First-principles data

## ordered ScSbSe0.5S1.5Te, two-dimensional crystal
PBE results
remark: doubtful
ionization energy: 6.07 eV

## Li4Au2GePb (space group R3m)
PBE results
energy of formation: -0.45 eV/atom

## GaAlNP (space group P3m1), +3% uniaxial strain along [0001]
PET-OMat-S (machine-learned potential) results
lowest optical phonon at the zone centre (negative if imaginary): 134.1 cm⁻¹

## Cu3Ir3V2 (space group P-4m2), 20 GPa
WC results
density of states within about 0.2 eV of the Fermi level: 0.928 states/eV per atom

## GeBiSbSe4 (space group I-4m2), at 1.5 GPa
PBEsol results
volume: 25.6 Å³/atom

## GaIn3N4 (space group P3m1)
revPBE results
volume: 15.6 Å³/atom

## ScYO3 (space group Pm-3m)
PBEsol results
energy relative to the R-3c structure: 389.7 meV/atom

## MoSi (space group P213)
LDA results
calculated band gap: 0.00 eV

## PdCoB2 (space group Pmn21)
PET-OMat-S (machine-learned potential) results
remark: without LO-TO splitting
top optical phonon: 684 cm-1

## 2H-BaMnO3 (space group P63/mmc)
PBE results
remark: not the ground state
largest spin moment on one atom: 2.875 μB
experimental value: ordered moment 1.31 μB (for Mn, 1.7 K, neutron powder diffraction)

## CaSrAsBr (space group Pmm2), fixed SrCaAsI cell
r2SCAN results
remark: without LO-TO splitting
top optical phonon: 219 cm-1

## WMoSeTe2S (space group P3m1), +1.5% biaxial strain in the (0001) plane, other dimensions held
r2SCAN results
hole mass (harmonic mean over directions): 0.909 m_e

## Pb4HfZrSn2O12 (space group Amm2)
PBE results
hole mass (harmonic mean over directions): 0.662 m_e

## NiCuAl2 (space group P4/mmm), +1% biaxial strain in the (100) plane
PBEsol results
remark: without LO-TO splitting
top optical phonon: 347 cm-1

## Ti4C3N (space group R-3m), biaxial ε∥ = -2%, (0001) plane
PBE results
strain normal to the (0001) plane: 1.032 %

## BiSb (space group Fm-3m)
PBEsol results
density: 8.851 g/cm³
mean distance to the nearest neighbour: 3.142 Å
lattice constant a: 6.285 Å
shortest distance from Bi to another atom: 3.142 Å
experimental value: BiSb (R-3m): density 8.392 g/cm³ (284.15 K, specific gravity of Bi-Sb alloy)

## HfSrS3 (space group Pm-3m)
PBEsol results
bulk modulus: 82 GPa

## ZnCd2S2Se (space group I-4m2), biaxial ε∥ = -0.5%, (001) plane
PBEsol results
strain normal to the (001) plane: 0.682 %

## V2CuS4 (space group Fd-3m), 1.5 GPa
PBEsol results
density of states within about 0.4 eV of the Fermi level: 0.823 states/eV per atom
spin polarisation near the Fermi level: 60.00 %
largest spin moment on one atom: 1.245 μB

## ordered PbHf0.5Ti0.5O3 (space group P4/mmm)
PBEsol results
hole mass (harmonic mean over directions): 0.419 m_e

## ordered InSe0.5S0.5 (space group P-6m2)
PBE+D3(BJ) results
mean electron mass: 0.10 m_e

## CsCl-type IrHf
r2SCAN results
remark: doubtful
density of states within about 0.2 eV of the Fermi level: 0.935 states/eV per atom
mean Fermi velocity: 5.346 10⁵ m/s

## Al2CdTe4 (space group Fd-3m)
MACE-MPA-0+D3(BJ) (machine-learned potential) results
energy of formation: -0.35 eV/atom

## GeSi5N8 (space group I-4), +3% biaxial strain in the (110) plane
HSE06@PBE results
calculated smallest direct gap: 4.530 eV

## Zr2NSe (space group P4/mmm)
optB88-vdW results
density of states within about 0.2 eV of the Fermi level: 0.615 states/eV per atom
mean Fermi velocity: 7.030 10⁵ m/s

## ordered Cd0.1Zn0.9 (space group Amm2)
SevenNet-0 (machine-learned potential) results
remark: doubtful: it relaxed to a cell whose proportions differ from the given one's by over 8%
volume: 16.1 Å³/atom

## ordered WS0.25Se1.75 (space group Cm), under uniaxial strain of +3% in the [100] direction
GFN1-xTB (tight binding) results
calculated smallest direct gap: 1.614 eV

## SI2 (space group P42/mnm), fixed SeI2 cell
r²SCAN+D3(BJ) results
elastic constant C13: 0.03 GPa
elastic constant C33: 51.31 GPa
elastic constant C44: 0.97 GPa
Poisson's ratio (Hill average): 0.275

## GaNi2Ti2P (space group R3m)
PET-OMat-S+D3(BJ) (machine-learned potential) results
elastic constant C44: 80.70 GPa

## ordered Cd0.875Zn0.125S0.5Te0.5 (space group R3m)
PBEsol results
energy of formation: -0.44 eV/atom

## NbZrSr2O6 (space group I4/m), biaxial ε∥ = +2.4%, (100) plane
CHGNet 0.3.0 (machine-learned potential) results
energy relative to the unstrained cell: 8.675 meV/atom
mean in-plane stress, positive in tension: 3.896 GPa

## MgZnSe2 (space group R-3m)
HSE06@PBE results
calculated smallest direct gap: 1.455 eV